Simulation summary

* CdPb3S2Se2 (Pmm2), on the lattice of MgPb3S2Se2: HISS calculated lowest direct bandgap 0.706 eV
* Mg3CdSTe3 (R3m): HSE06 calculated lowest direct bandgap 2.468 eV, directional harmonic mean hole mass ⟨1/mh*⟩⁻¹ 0.416 m_0, arithmetic mean of the Voigt and Reuss shear moduli 15.05 GPa, isotropic Young's modulus in the Voigt–Reuss–Hill (VRH) scheme 40.30 GPa, C11 67.28 GPa, C12 32.81 GPa
* RaLi₄Sb₂ (R3̄m), +0.5% biaxial strain parallel to (0001): HSEsol calculated lowest direct bandgap 1.569 eV, strain energy 0.337 meV/atom, average in-plane stress (σxx + σyy)/2 (tensile > 0) 0.417 GPa
* MgGaAlSeSTe2 (P1): GW (G0W0@r2SCAN) calculated lowest direct bandgap 3.322 eV
* HgCd3S2Se2 (Pmm2): HSE06 calculated lowest direct bandgap 1.219 eV
* TiSSe (Pnma), same cell size and shape as ZrSSe: r2SCAN calculated lowest direct bandgap 0.897 eV
* PdCaF₆ (Fm3̄m), biaxially strained by +3% in the (111) plane, cell otherwise fixed: LC-ωPBE calculated lowest direct bandgap 10.06 eV
* Ca₂SrBaP₂O (I4mm), -0.5% axial strain in the [001] direction: HSE06 calculated lowest direct bandgap 1.478 eV, strain energy 0.164 meV/atom, axial stress under uniaxial loading (tensile positive) -0.431 GPa
* Ca5B3O9F (Cm), +1.5% uniaxial strain along [010]: PBEsol+D3(BJ) calculated lowest direct bandgap 4.190 eV
* HfSi3O8 (C2/m): DD-r2SCANH calculated lowest direct bandgap 6.509 eV
* IBr (P2₁/c), external pressure of 3 GPa: DD-r2SCANH calculated lowest direct bandgap 1.851 eV
* Cs2RbInF6 (R-3): HSE06 calculated lowest direct bandgap 7.891 eV
* GaAuS₂ (I4̄2d): HSEsol calculated lowest direct bandgap 1.012 eV, directional harmonic mean hole mass ⟨1/mh*⟩⁻¹ 0.332 m_0
* MoKLiO₄ (I4̄): HSE06 calculated lowest direct bandgap 6.215 eV
* WSTe (P-3m1), +0.8% biaxial strain in the (0001) plane: B1WC calculated lowest direct bandgap 2.120 eV
* Zn₅MgTe₆ (P3m1), -0.8% biaxial strain parallel to (101̄0): r2SCAN calculated lowest direct bandgap 1.829 eV
* KCsS (P4₂/mmc), same cell size and shape as CsRbS: HSE06 calculated lowest direct bandgap 2.739 eV
* B₃N₂As (I4̄m2): DD-r2SCANH calculated lowest direct bandgap 2.097 eV
* orthorhombic-I ZrO₂: PBEsol calculated lowest direct bandgap 3.874 eV [experiment: ZrO2 (monoclinic, P21/c): smallest direct gap = 5.3 eV (electron energy loss spectroscopy)]
* Pd₃Na₂O₄ (Immm): r2SCAN calculated lowest direct bandgap 0.583 eV
* Cs2LaLuS4 (P-3m1): r2SCAN calculated lowest direct bandgap 2.977 eV
* PbP₂O₆ (C2/m): HSE06 calculated lowest direct bandgap 6.044 eV, directional harmonic mean hole mass ⟨1/mh*⟩⁻¹ 1.902 m_0
* IrCdLiH₆ (F4̄3m): HSE06 calculated lowest direct bandgap 5.198 eV
* Ca4As2BrI (R-3m), +1.5% shear strain between [11-20] and [1-100]: HLE17 calculated lowest direct bandgap 2.288 eV
* SrSiO3 (Pm-3m): DD-r2SCANH calculated lowest direct bandgap 7.072 eV
* K₄TeSe (P4/mmm): HSE06 calculated lowest direct bandgap 2.863 eV
* MgCaSe₂ (R3̄m): PBEsol calculated lowest direct bandgap 2.628 eV
* hcp Ar (P6₃/mmc), external pressure of 8 GPa: HSE06+D3 calculated lowest direct bandgap 11.28 eV [experiment: Ar (Fm-3m) at ambient pressure: band gap = 14.2 eV (exciton series limit in absorption and reflection)]
* GaFrO₂ (I4̄2d), -3.6% biaxial strain parallel to (001): HSE06 calculated lowest direct bandgap 4.603 eV
* Sn₂As₂STe₄ (P3̄m1): r2SCAN-L calculated lowest direct bandgap 0.390 eV
* NaCl-type CdS, +1% axial strain in the [110] direction: HSE06 calculated lowest direct bandgap 2.651 eV [experiment: unstrained CdS (P63mc): band gap = 2.5 eV (298 K)]
* HfBaAs₂O₈ (C2/m): HSE06 calculated lowest direct bandgap 6.157 eV